DFT results

Crystal	Symmetry	System	Method	Cell volume per atom [A^3/atom]	lab value
orthorhombic Nb2C (diniobium carbide)	Pnma	-1.6% [010] uniaxial strain	vdW-DF-cx	14	-
VPtPd2Si4	Pm	-	DFT-PBE	15	-
rhombohedral Ti2Hf3N5	R-3m	+1% [11-20] uniaxial strain	MACE-MPA-0 (machine-learned potential)	11	-
CaCu5-type Cu5Y	P6/mmm	-	DFT (LDA)	14	volume 14.81 Å³/atom (diffraction)
tetragonal GeSb2Te4 (GST124)	I-4m2	-	LAK	34	-
tetragonal ZnMg3O4	P4/mmm	-	DFT (r2SCAN)	9	-
ZrSiC2	P63mc	-	DFT-PBE	13	-
orthorhombic ZnMgO2	Pmc21	-0.8% [100] uniaxial strain	rigid-ion Morse (force field)	12	-
monoclinic AlGa2Sc3N6	Cm	(100) plane strained biaxially by -0.8%	SevenNet-l3i5 (machine-learned potential)	12	-
cubic Ni2CoMo	F-43m	-	SevenNet-l3i5 (machine-learned potential)	12	-
trigonal GeTi3O8	P312	-	GFN1-xTB (tight binding)	21	-
wurtzite GaN	P63mc	at 10 GPa	SevenNet-0 (machine-learned potential)	11	GaN (P63mc) at ambient pressure: volume 11.52 Å³/atom (diffraction)
trigonal Al3P2As	P3m1	-	PBE+D3	21	-
tetragonal Ni4LuP2	P42/mnm	-	DFT-PBEsol	12	-
Cd2Hg2S3Te	P3m1	-	PBE+D3	28	-
hexagonal WHfN2	P-6m2	-	DFT-PBEsol	11	-
monoclinic PbAu2S3	Cc	-	DFT-PBE	35	-
wurtzite mercury selenide	-	-	SevenNet-0 (machine-learned potential)	31	HgSe (F-43m): volume 28.07 Å³/atom (diffraction)
triclinic Ti2HfZrO8	P-1	(001) plane strained biaxially by +1%	CHGNet 0.3.0 (machine-learned potential)	12	-
hexagonal Nb5P6	P63/mcm	(0001) plane strained biaxially by +0.75%	DFT-PBEsol	17	-
NaAgSe	Pmmm	at 15 GPa	PBEsol+D3(BJ)	20	-
In4P3As	Amm2	-	DFT-PBEsol	26	-
hexagonal tungsten trioxide	P6/mmm	pressure: 8 GPa	DFT (r2SCAN)	14	WO3 (P6/mmm) at ambient pressure: volume 14.99 Å³/atom (diffraction)
rhombohedral CoSnO3 (cobalt metastannate)	R-3	-	DFT-PBE	12	-
monoclinic Cd2Ba3Sb4	C2/m	-1% [010] uniaxial strain	DFT-PBE	36	unstrained Cd2Ba3Sb4 (C2/m): volume 34.31 Å³/atom (120 K, diffraction)
Y2PbZrO6	R32	-	MACE-MPA-0 (machine-learned potential)	15	-
orthorhombic SnBaSTe	Pmm2	-	PET-OMat-S (machine-learned potential)	36	-
CdI2-type cobalt(II) bromide	-	opposite spins on successive (0001) layers	rev-vdW-DF2	23	-
hexagonal NbHfN2	P-6m2	-	DFT-PBEsol	11	-
orthorhombic NbTiHf2N4	Pmn21	(001) plane strained biaxially by +2%	DFT-PBE	11	-
Ti2CN	R-3m	-	rSCAN	10	-
trigonal NiFeSbCl	P3m1	-	DFT-PBEsol	17	-